PBEsol gives O3-NaRhO2 (R-3m) (ε_biax = -1.5% in the (0001) plane) a V/N of 10.5 A^3/atom. As measured, unstrained NaRhO2 (R-3m) has a volume of 10.75 Å³/atom (diffraction).
PBEsol+D3(BJ) predicts that In3GaS6 (R3) (-3% biaxial strain in the (0001) plane) has a CBM effective mass of 0.08 m_e.
r2SCAN predicts that orthorhombic Ge5Si (Imm2) (ε_biax = +0.75% in the (001) plane) has a frequency of the lowest Γ-point optical mode (negative values denote imaginary frequencies) of 86.27 cm⁻¹.
r2SCAN gives rhombohedral Zr2Si3CGe4 (R3m) (remark: doubtful) a density of states within about 0.2 eV of the Fermi energy of 0.453 states/eV per atom.
PBE gives orthorhombic Ta2Mo2Co11Ni (Amm2) (ε_biax = -2.25% in the (001) plane) a net magnetization of 0.08 μB/atom.
MACE-MPA-0+D3(BJ) (machine-learned potential) gives rhombohedral AlIn2GaO6 (R3) a frequency of the lowest Γ-point optical mode (negative values denote imaginary frequencies) of 137.7 cm⁻¹.
PBE predicts that orthorhombic Sr2PtO2S2 (Imm2) has a maximum first-shell O–neighbour separation r_max of 2.104 Å.
r2SCAN predicts that defect chalcopyrite mercury thiogallate (I-4) has a V/N of 22.9 A^3/atom. As measured, it has a volume of 22.21 Å³/atom (diffraction).
PBEsol predicts that InAuNiSn (P3m1) has a ΔE_f of -0.24 eV atom⁻¹.
PW91 predicts that GaB2As3 (Imm2) (-0.5% biaxial strain in the (001) plane) has a hole effective mass (harmonic mean over directions) of 0.202 m_e.
r2SCAN predicts that orthorhombic PtPdSi2 (Pmc2_1) (ε_biax = +1.2% in the (010) plane) has a lattice parameter a of 3.586 Å, a lattice constant b of 5.979 Å, a c-axis length of 5.649 Å, a crystallographic density D_x of 9.807 g cm⁻³, an average nearest-neighbor distance ⟨d_NN⟩ of 2.432 Å and a shortest Si–X distance (X in the first shell) of 2.412 Å.
PBE gives trigonal GaAlAsSb (P3m1) (ε_biax = +1.6% in the (0001) plane) an energy relative to the unstrained structure of 5.194 meV atom⁻¹ and an average in-plane stress (tensile positive) of 1.948 GPa.